DFT results

HSE06 predicts that (CO2)(BF3)2 (P-1) has a calculated band gap of 9.40 eV.
Experimentally, In0.2Al0.8N (alloy, P63mc) has a band gap of 4.24 eV (film, along c, 300 K, spectroscopic ellipsometry). DD-r2SCANH with spin-orbit coupling predicts that ordered In0.2Al0.8N (I-4m2) has a calculated band gap of 4.14 eV.
r2SCAN predicts that CaAlO(BO3) (C2/c) has a calculated band gap of 5.39 eV.
r2SCAN predicts that Pd3S (Cmcm) has a calculated band gap of 0.00 eV.
In the lab, As2Te3 (C2/m) shows a band gap of 1.0 eV (298 K). HSE06+D3 gives rhombohedral As2Te3 a calculated band gap of 0.40 eV.
DD-r2SCANH with spin-orbit coupling predicts that WBSe3 (P-3m1) has a calculated band gap of 1.70 eV.
HSE06 predicts that Na12Si3N8 (C2) has a calculated band gap of 1.54 eV.
HSE06 predicts that Li3SnSb3Te6Se (R3) has a calculated band gap of 0.64 eV.